Simulation summary

When MnMgY$_2$C [P4/mmm, no. 123] is calculated with DFT-r2SCAN, the incompressibility is 76 GPa.
We ran DFT-r2SCAN on calcium diazenide (CaN$_2$) [C2/c, no. 15] and found that its incompressibility is 77 GPa. As measured, CaN2 (I4/mmm) has a bulk modulus of 89 GPa (298 K, synchrotron powder XRD in a diamond-anvil cell).
When CuCoScSi$_2$ [I$\bar{4}$m2, no. 119] is calculated with DFT-r2SCAN, the incompressibility is 140 GPa.
We ran DFT-r2SCAN on Sc4GaC2Bi [P-6m2] and found that its incompressibility is 97 GPa.
We ran r2SCAN+rVV10 on orthorhombic RbSm₂CuSe₄ [Cmcm, #63] and found that its incompressibility is 50 GPa.
We ran r2SCAN+rVV10 on diphosphorus trioxide (P$_2$O$_3$) [P2$_1$, no. 4] and found that its incompressibility is 25 GPa.
When ZnNi$_9$Ti$_2$ [P4/mmm, no. 123] is calculated with DFT-r2SCAN, the incompressibility is 207 GPa.
We ran DFT-r2SCAN on GaZnScCa [F$\bar{4}$3m, no. 216] and found that its incompressibility is 59 GPa.
When SnHfMg$_2$N$_4$ [P2/m, no. 10] is calculated with DFT-r2SCAN, the incompressibility is 185 GPa.
We ran r2SCAN+U on Mn2O3F [Amm2] and found that its incompressibility is 142 GPa.
When AuTiSc$_2$O [P4/mmm, no. 123] is calculated with DFT-r2SCAN, the incompressibility is 138 GPa.
We ran DFT-r2SCAN on MgCrB4 [I-4m2] and found that its incompressibility is 198 GPa.
When IrTi$_3$S$_8$ [R$\bar{3}$m, no. 166] is calculated with r2SCAN+rVV10, the incompressibility is 39 GPa.
We ran DFT-r2SCAN on Ga$_2$Co$_2$La [I4/mmm, no. 139] and found that its incompressibility is 82 GPa.
When Nb2CuAl3 [R-3m] is calculated with DFT-r2SCAN, the incompressibility is 163 GPa.
We ran r2SCAN+U on MgVSi2O6 [C2/c] and found that its incompressibility is 124 GPa.
When Sc2Ti4Al3N3 [C2/c] is calculated with DFT-r2SCAN, the incompressibility is 144 GPa.
When dicalcium ruthenate (Ca$_2$RuO$_4$) [I4/mmm, no. 139] is calculated with DFT-r2SCAN, the incompressibility is 161 GPa.
We ran r2SCAN+rVV10 on Nd3CuSnSe7 [P63] and found that its incompressibility is 55 GPa.
When RuMoV$_3$ [C2/m, no. 12] is calculated with DFT-r2SCAN, the incompressibility is 246 GPa.
We ran DFT-r2SCAN on AgBa$_2$Si$_3$ [Fddd, no. 70] and found that its incompressibility is 55 GPa.
We ran DFT-r2SCAN on AuPd$_6$Ba$_{12}$ [Im$\bar{3}$, no. 204] and found that its incompressibility is 16 GPa.
We ran DFT-r2SCAN on Y3Co7Cu2 [R-3m] and found that its incompressibility is 121 GPa.
We ran DFT-r2SCAN on PtAu5Zn6 [Immm] and found that its incompressibility is 140 GPa.